Computed values

| compound | space group | system | functional | result |
|---|---|---|---|---|
| triclinic PtMg$_2$O$_4$ | P1, #1 | - | r2SCAN | density 6.59 g cm⁻³; energy relative to competing phases 34 meV/atom; cohesive energy 4.89 eV atom⁻¹ |
| (0 1 0)-oriented orthorhombic AuAc$_2$ surface | Pnma, #62 | - | r2SCAN | E$_{surf}$ 0.72 J/m² |
| K2Cu2Pt3S8 | C2/m | - | r2SCAN | density 5.20 g cm⁻³; energy relative to competing phases 26 meV/atom; cohesive energy 3.97 eV atom⁻¹ |
| orthorhombic In$_2$Pt$_2$NiZr$_3$Te | Imm2, #44 | - | PBEsol | modulus of rigidity (G) 61 GPa; Young's modulus 160 GPa |
| (0 0 1)-oriented monoclinic MoTa$_2$Rb$_2$TeO$_{12}$ surface | C2, #5 | - | r2SCAN | E$_{surf}$ 0.79 J/m² |
| orthorhombic In$_3$CaGeN$_5$ | C222$_1$, #20 | - | HSE06 | calculated lowest direct bandgap 1.54 eV; calculated band gap in the presence of spin-orbit coupling 1.54 eV |
| cubic NiHfGe | F$\bar{4}$3m, #216 | - | r2SCAN | r2SCAN high-frequency relative permittivity 17.49 |
| InAlSiS4 | I222 | - | PBEsol, with faces that a learned potential relaxed and DFT didn't | formation energy of a 5 nm nanoparticle from MLIP-relaxed slabs (no DFT relaxation) -0.692 eV atom⁻¹ |
| AgAu3Sc4O8 | R-3m | - | PBEsol | density 7.72 g cm⁻³; energy relative to competing phases 35 meV/atom |
| orthorhombic InNaGeSe$_4$ | I222, #23 | - | r2SCAN+rVV10 | magnetic moment per atom 0.00 μB per atom |
| cubic ordered Mg$_{0.25}$Cd$_{0.75}$Te | P$\bar{4}$3m, #215 | - | r2SCAN+rVV10 for the defects, against the other code's G0W0 band edges | p-type pinning level above the G0W0 valence band edge 0.63 eV; depth of the n-type pinning level below the G₀W₀ quasiparticle CBM -0.36 eV |
| dolomite-type SrSnB$_2$O$_6$ | R$\bar{3}$, #148 | - | r2SCAN | density 4.51 g cm⁻³; energy relative to competing phases -17 meV/atom; cohesive energy 6.07 eV atom⁻¹ |
| hexagonal In$_2$Mo$_2$ScC$_2$ | P6$_3$/mmc, #194 | - | r2SCAN | density 7.59 g cm⁻³; cohesive energy 5.36 eV atom⁻¹; DOS at the Fermi level 0.544 per eV per atom |
| cubic Ca$_4$LiB$_3$N$_6$ | Im$\bar{3}$m, #229 | - | r2SCAN | magnetic moment per atom 0.00 μB per atom |
| orthorhombic Ge$_2$Si | Cmcm, #63 | - | r2SCAN | magnetic moment per atom 0.00 μB per atom |
| Ca3TeSeS | P3m1, trigonal | - | r2SCAN+rVV10 | volume per atom 26.7 Å³ per atom |
| trigonal SrBaSF$_2$ | P3m1, #156 | - | HSE06 | calculated band-gap energy 4.60 eV |
| monoclinic AlCu$_2$Li$_3$Si$_2$S$_8$ | P2$_1$, #4 | - | HSE06 | magnetic moment per atom 0.00 μB per atom |
| trigonal AlLiP$_2$Se$_6$ | P$\bar{3}$1c, #163 | - | r2SCAN | formation energy from the elements -0.60 eV atom⁻¹ |
| Rb7Mo3O13 | P-1 | (100) surface, on: anion | r2SCAN+U | H adsorption energy at an anion site -2.76 eV |
| orthorhombic TiSc$_2$O$_5$ | Pnma, #62 | - | HSE06 | calculated band-gap energy 4.90 eV |
| rhombohedral In$_{15}$BeAs$_{15}$Se | R3m, #160 | - | HSEsol | density 5.61 g cm⁻³; energy relative to competing phases 109 meV/atom |
| orthorhombic ZrCa$_2$O$_4$ | Pbam, #55 | - | an estimate of Ce³⁺'s light (PBEsol ΔSCF and a learned potential's force constants, scaled to measurement) | estimated Ce³⁺ 5d→4f emission energy 2.51 eV |
| PbHfO4 | P21212 | - | r2SCAN | magnetic moment per atom 0.00 μB per atom |
| Zr4Ru7As6 | Im-3m | interstitial He | revTPSS | change in total magnetic moment of the cell on adding one He atom 0.00 μB |
| RhBO3 | P-62c | - | r2SCAN | compression modulus 178 GPa |
| (1 0 0)-oriented tetragonal CdIr$_5$NiMgB$_2$ surface | P4$_2$/mnm, #136 | - | r2SCAN | E$_{surf}$ 2.12 J/m² |
| tetragonal YKCs$_2$H$_4$F$_2$ | I4/mmm, #139 | - | r2SCAN | formation energy from the elements -1.47 eV atom⁻¹ |
| orthorhombic In$_2$La$_3$Se$_5$ | Cmmm, #65 | - | rev-vdW-DF2 | volume per atom 28.8 Å³ per atom |
| cubic Sn$_7$HgPt$_4$ | P$\bar{4}$3m, #215 | - | r2SCAN | modulus of rigidity (G) 28 GPa; Young's modulus 77 GPa |
| hexagonal Ti$_5$Zn$_2$O$_{12}$ | P6$_3$mc, #186 | - | HSE06 | calculated lowest direct bandgap 2.81 eV; density 4.48 g cm⁻³; energy relative to competing phases 104 meV/atom |
| monoclinic Co$_5$Ge | C2/m, #12 | - | r2SCAN | density 9.12 g cm⁻³; energy relative to competing phases 71 meV/atom; cohesive energy 4.55 eV atom⁻¹; DOS at the Fermi level 0.66 per eV per atom |